FeCoB₂ [P2₁/m] was studied in DFT-PBEsol, where its largest spin moment on one atom equals 0.818 μB. Cs2ClBr [P4/mmm] was studied in MACE-MPA-0 (machine-learned potential), where its volume equals 40 Å³/atom. Li₂CdSiO₄ [C2/m] (under biaxial strain of -1.2% in the (001) plane) was studied in DFT-PBEsol, where its mean electron effective mass equals 0.45 m_e. Within MACE-MPA-0 (machine-learned potential), Zr₄Al₂CO [P312] is found to have a shear modulus (Hill average) of 67.18 GPa, a Young's modulus (Hill average) of 170.3 GPa, a highest zone-centre vibration of the computed cell of 556.5 cm⁻¹ and an energy relative to the P-3m1 order of -30.56 meV/atom. Within PET-OMat-S (machine-learned potential), Zr2V3N5 [R-3m] is found to have a formation energy of -1.3 eV/atom. Y₃In₂Al₂GaN₈ [Cm] (+1.2% strain applied along the [100] axis) was studied in DFT-PBEsol, where its calculated band gap equals 1.2 eV. CrVCN [Cm] was studied in revTPSS (remark: not the ground state), where its calculated band gap equals 0.0 eV. Cr3Fe3Ga2 [Amm2] was studied in SevenNet-l3i5 (machine-learned potential) (remark: doubtful: it relaxed to a cell whose proportions differ from the given one's by over 8%), where its volume equals 12 Å³/atom. Within DFT-PBEsol, bismuth sesquioxide (Bi₂O₃) [Fdd2] ((010) biaxial strain, ε_∥ = +2%, ε_⊥ = 0) is found to have an energy relative to the unstrained cell of 4.355 meV/atom and a mean in-plane stress, positive in tension of 2.220 GPa. paraelectric lithium metaniobate was studied in HSE06@PBE, where its calculated band gap equals 4.5 eV. Experimentally, LiNbO3 (R3c) has a band gap of 4.19 eV (ultraviolet reflectivity). Within DFT-PBEsol, Hf₂TiN₂O [I4/mmm] (under 4 GPa pressure) is found to have a volume of 11 Å³/atom. Au₂Cu₂In₃Sn [Pmm2] was studied in LDA (VWN), where its calculated band gap equals 0.0 eV. Within DFT-PBEsol, Zr₂TaNbN₄ [P6̄m2] (under biaxial strain of +1.5% in the (112̄0) plane) is found to have a density of states within about 0.2 eV of the Fermi level of 0.358 states/eV per atom, an energy relative to the unstrained cell of 9.307 meV/atom and a mean in-plane stress, positive in tension of 8.948 GPa. BaMnSb₂ [I4/mmm] was studied in DFT (r2SCAN), where its volume equals 31 Å³/atom. In the lab, it shows a volume of 31.22 Å³/atom (diffraction). Within DFT-PBE, AlCoPtNi [Pmmm] (+2% uniaxial strain along [001]) is found to have a net magnetic moment of 0.5 μB/atom. A sheet of ScInTe3 was studied in DFT-PBE (remark: doubtful), where its electron affinity equals 3.8 eV.